DFT results

compound, space group, case, theory, remark, result, measured
AgCo2NaO4, C2/m, -, GGA-PBEsol, -, lattice constant a 11.14 Å; length of lattice vector b 2.866 Å; lattice parameter c 5.002 Å; calculated density 6.609 g/cc; average nearest-neighbor distance 2.033 Å; lattice angle β of the conventional cell 100.4 deg, -
ordered SnSe0.5Te0.5(11-20), R-3m, 4.3 Å film, HSE, -, E_vac − E_CBM 3.6 eV, -
MgO3Si, C2/m, -, revPBE, doubtful: it includes the strain energy of another functional's geometry, enthalpy of formation -2.5 eV/atom, "MgO3Si (I): formation enthalpy -1548.9 kJ/mol (298.15 K, HF solution calorimetry)"
ordered Cd0.5Zn0.5Te(11-20), P3m1, 6.8 Å film, PBE+D3(BJ), -, calculated band gap 1.9 eV, -
ordered In1.5Al0.5O3, R3, -, GGA-PBEsol, -, enthalpy of formation -2.0 eV/atom, -
O4SnTi, -, "film, in (010) orientation,, about 10 Å thick ({110} on the underlying tetragonal axes), with S for the outermost O", GGA-PBE, -, WF 5.7 eV, -
ordered Hf0.25Ti0.75O2, Pm, -, GGA-PBE, -, volume 18 Å³ per atom, -
ordered TaMoS2.5Te1.5, Cm, -, PBE+D3(BJ), -, lattice constant a 26.36 Å; length of lattice vector b 3.263 Å; lattice parameter c 5.802 Å; lattice angle β of the conventional cell 102.2 deg, -
LiPdGa2, Fm-3m, "Au substituting for Pd, 1 in 8", LDA (VWN), "doubtful: the k-mesh, or the interpolation on it, may be too coarse", density of states within about 0.4 eV of the Fermi energy 0.243 states/eV per atom, -
BaAu2, P6/mmm, "(11-20) surface, 12.0 Å film", GGA-PBE, doubtful: it includes the strain energy of another functional's geometry, surface formation energy 0.6 J/m2, -
cerussite (PbCO3), Pnma, "(010) surface, 7.7 Å film", MACE-MPA-0 (machine-learned potential), -, surface formation energy 0.3 J/m2, -
GaAlPAs, R3m, "Ge substituting for Al, 1 in 7", r²SCAN, -, lattice constant a 3.934 Å; lattice parameter c 19.39 Å; average distance from the dopant site to its 4 nearest neighbors 2.435 Å; lattice volume change on a per-atom basis 0.422 %, -
ordered Hf0.5Ti0.5N, Pmmn, -, rev-vdW-DF2, -, volume 11 Å³ per atom, -
SiO2, C2221, "(110) surface, 13.1 Å film", r²SCAN, -, calculated lowest direct band-gap energy E_dir 2.633 eV, "bulk SiO2 (P42/mnm): optical gap 8.75 eV (single crystal, 290 K, optical absorption threshold)"
NiAs-type PtSn, P63/mmc, "neutral Sn vacancy, 32-atom cell", BLYP, -, density of states within about 0.4 eV of the Fermi energy 0.397 states/eV per atom, -
ordered Mg0.5Zn0.5F2, I41md, -, r2SCAN+D4, -, εs 6, -
O4SnW(100), Cmmm, 10.2 Å film, PET-OMat-S (machine-learned potential), -, surface formation energy 1.9 J/m2, -
GaGeNaO6Si, C2, -, GGA-PBEsol, -, electron effective mass 0.38 m₀, -
zinc blende CdS(110), F-43m, 10.4 Å film, DFT-LDA, -, calculated band gap 1.4 eV, "bulk CdS (sphalerite, F-43m): band gap 2.42 eV (298 K)"
B3 BeTe(110), -, 9.9 Å film, GGA-PBE, -, ionization energy 5.2 eV, -
Cd2ClP3(001), C2/c, 11.3 Å film, GGA-PBE, -, ionization energy 5.1 eV, -
BiNaO6TiZr, Cm, -, GGA-PBE, -, average distance from Ti to the nearest atom 1.717 Å; average distance from Zr to the nearest atom 1.917 Å, -
I4SSb4Se3, Pm, -, PBE+D3(BJ), -, mixing energy relative to SbSeI and SbSI in the Pnma structure 1.883 meV atom⁻¹, -
AuPdSn2(10-10), P-3m1, 11.0 Å film, GGA-PBE, -, surface formation energy 0.7 J/m2, -